Computed values

When La2SbSe5 (Pbam) is calculated with r²SCAN+rVV10, the volume is 25.7 Å³ per atom.

When CaPt<sub>2</sub>Sn<sub>2</sub> (P4/nmm) is calculated with DFT-r2SCAN, the volume is 22.3 Å³ per atom.

We ran DFT-r2SCAN on Hf<sub>6</sub>Zn<sub>5</sub>Ga (Immm) and found that its volume is 17.7 Å³ per atom.

When YRhF7 (P21/c) is calculated with DFT-r2SCAN, the volume is 13.9 Å³ per atom.

When ScPd8Sb2 (C2/m) is calculated with DFT-r2SCAN, the volume is 16.7 Å³ per atom.

When C<sub>6</sub>H<sub>8</sub>CoO<sub>4</sub> (P2/c) is calculated with r²SCAN+rVV10, the volume is 9.0 Å³ per atom. As measured, C6H8CoO4 (P2/c) has a volume of 9.47 Å³/atom (295 K, diffraction).

We ran DFT-r2SCAN on La<sub>2</sub>Rh<sub>3</sub>ZnGe<sub>4</sub> (P-4m2) and found that its volume is 18.9 Å³ per atom.

When RbBa<sub>2</sub>TeO<sub>6</sub> (P2<sub>1</sub>/c) is calculated with DFT-r2SCAN, the volume is 17.8 Å³ per atom.